Formula; Space group; Functional; Remark; Result; experimental value
PdSmP; P63/mmc; r2SCAN; -; mean interband ε2 from 800 to 2500 nm 8.5; -
Y6Te3Se2S; C2/m; r2SCAN+rVV10; -; volume 26 Å³ per atom; -
baddeleyite-type titania; -; r2SCAN; -; hydrostatic bulk modulus 177 GPa; bulk modulus = 290 GPa (powder, high-pressure X-ray diffraction)
NpRb2F6; P-31m; r2SCAN; -; "sizes of spin moments (with spin-orbit coupling, Np) 2.45 μB; net spin moment (with spin-orbit coupling) 2.87 μB per formula unit"; -
Sc6Ni5Zn; Cmmm; r2SCAN; -; resistivity times mean free path along worst axis 9.92 ×10⁻¹⁶ Ω m²; -
TiAsSe; Immm; r2SCAN; metallic, and in good metals electrons carry most of the heat; "bulk over shear modulus 1.40; longitudinal sound speed 5.70 km/s; transverse sound speed 3.44 km/s; mean sound speed 3.81 km/s; Debye temperature 432 K; minimum lattice thermal conductivity 1.0 W/(m K)"; -
VRb2Se2S; C2/m; r2SCAN+rVV10; -; volume 32 Å³ per atom; -
V2CrNi6; C2/m; r2SCAN; -; "field gradient Vzz (V) -0.63 ×10²¹ V/m²; field gradient's asymmetry (V) 0.72; quadrupole coupling size (V) 0.789 MHz; highest NQR line (V) 0.160 MHz; field gradient Vzz (Cr) -3.70 ×10²¹ V/m²; field gradient's asymmetry (Cr) 0.04"; -
BaRhGe; P4/nmm; r2SCAN+rVV10; -; "unscreened plasma energy of free electrons 2.47 eV; least unscreened plasma energy over polarisations 1.63 eV; lowest plasmon 10.51 eV; plasmonic quality −ε1/ε2 at 633 nm 0.09; sunlight absorbed by an opaque piece 53 %; daylight through a 10 nm film 45 %"; -
PtNaF5; C2/c; HSE06; -; "calculated least direct gap 2.48 eV; calculated band gap with spin-orbit coupling 2.56 eV; calculated least direct gap with spin-orbit coupling 2.56 eV"; -
Cd4Ca; Immm; r2SCAN; -; "interband ε2 (3 eV) 11; interband ε2 (5 eV) 2.4"; -
Y2GeS5; P21/c; r2SCAN; -; calculated least direct gap 2.42 eV; -
Co2CsSe2; I4/mmm; r2SCAN; -; "electrons per atom (filled shells, Cs 5p) 6.0; band centre from the valence band top (filled shells, Cs 5p) -9.78 eV; electrons per atom (filled shells, Co 3d) 7.7; band centre from the valence band top (filled shells, Co 3d) -2.51 eV; electrons per atom (filled shells, Se 4p) 4.9; band centre from the valence band top (filled shells, Se 4p) -3.96 eV"; -
Pd4YP2; Cmmm; r2SCAN; -; states at the Fermi level 0.36 per eV per atom; -
Ba2ReO5; Pnma; r2SCAN; -; sizes of spin moments (with spin-orbit coupling, Re) 0.29 μB; -
Yb4SrSi5O17; P21/m; r2SCAN; -; "electrons per atom (filled shells, Yb 5d) 1.1; band centre from the valence band top (filled shells, Yb 5d) -3.27 eV; electrons per atom (filled shells, Yb 4f) 13; band centre from the valence band top (filled shells, Yb 4f) -1.29 eV; electrons per atom (filled shells, Si 3p) 0.9; band centre from the valence band top (filled shells, Si 3p) -4.43 eV"; -